First-principles data

At the DFT (r2SCAN) level, ScZrTa3C5 in R3m shows an atomic volume of 12 Å³/atom.
According to DFT (r2SCAN), AlNbO4 in P2/c has an atomic volume of 10 Å³/atom.
At the r²SCAN+rVV10 level, NbTeF2 in P4/mmm shows an atomic volume of 21 Å³/atom.
At the r²SCAN+rVV10 level, spinel CdCr2Se4 in Fd-3m shows an atomic volume of 22 Å³/atom. Experimentally, it has a volume of 22.12 Å³/atom (diffraction).
At the DFT (r2SCAN) level, Rb4Ba6Ni5Ir5O30 in P-3m1 shows an atomic volume of 14 Å³/atom.
According to DFT (r2SCAN), NaLi2TlCd4Co2S8 in P-3m1 has an atomic volume of 22 Å³/atom.
At the DFT (r2SCAN) level, Ir2O3F in R-3m shows an atomic volume of 12 Å³/atom.
According to r²SCAN+rVV10, KMgSb in P4/nmm has an atomic volume of 31 Å³/atom. Experiment gives it a volume of 31.65 Å³/atom (diffraction).
According to DFT (r2SCAN), HfNbSi2 in P21/m has an atomic volume of 16 Å³/atom.
According to DFT (r2SCAN), BaPd3Si5 in P213 has an atomic volume of 18 Å³/atom.
According to r²SCAN+U, CaFeScO4 in P21/c has an atomic volume of 11 Å³/atom.
At the DFT (r2SCAN) level, SrCr3Si in Pmmn shows an atomic volume of 19 Å³/atom.
According to DFT (r2SCAN), Mn2Ga6P in P4/mmm has an atomic volume of 21 Å³/atom.
At the DFT (r2SCAN) level, ZrMoO4 in P21/c shows an atomic volume of 11 Å³/atom.
According to DFT (r2SCAN), Cu2Be2GeO5 in P1 has an atomic volume of 9 Å³/atom.
According to r²SCAN+U, Zn2Fe7O12 in C2/m has an atomic volume of 11 Å³/atom.
At the DFT (r2SCAN) level, Cr6PdGa4 in I4/mmm shows an atomic volume of 14 Å³/atom.
At the r²SCAN+rVV10 level, CuHfTaTe5 in P21/m shows an atomic volume of 29 Å³/atom.
At the DFT (r2SCAN) level, BaHf5Sn3 in Cmcm shows an atomic volume of 27 Å³/atom.
According to r²SCAN+U, VBrF2 in P4/mmm has an atomic volume of 19 Å³/atom.
According to DFT (r2SCAN), MnAuSi2 in P4/nmm has an atomic volume of 13 Å³/atom.
According to DFT (r2SCAN), MnFeHfN3 in Pmn21 has an atomic volume of 12 Å³/atom.
At the DFT (r2SCAN) level, Li8TiAl7Si8 in F-43m shows an atomic volume of 17 Å³/atom.
At the DFT (r2SCAN) level, BaAu2NbS4 in I222 shows an atomic volume of 26 Å³/atom.